{"formula": "BiTeI", "sg": "P63mc", "xc": "PET-MAD-S 1.6+D3(BJ) (machine-learned potential)", "E_form [eV per atom]": -0.6, "lab value": "BiTeI (P3m1): formation enthalpy -82.58 kJ/mol (298 K, EMF data of Aliev and Babanly 2008)"}
{"formula": "monoclinic Al₃PAsSb", "sg": "#8", "xc": "PBE+D4", "E_form [eV per atom]": -0.3}
{"formula": "4H-silicon carbide", "case": "-1.2% biaxial strain in the (0001) plane", "xc": "DFT (r2SCAN)", "strain-induced change in total energy [meV/atom]": 6.040, "average in-plane stress (tensile positive) [GPa]": -7.845}
{"formula": "tetragonal indium gallium aluminum nitride InGaAl₂N₄", "sg": "#111", "xc": "DFT (LDA)", "hole effective mass mh* harmonically averaged over directions [m₀]": 0.516}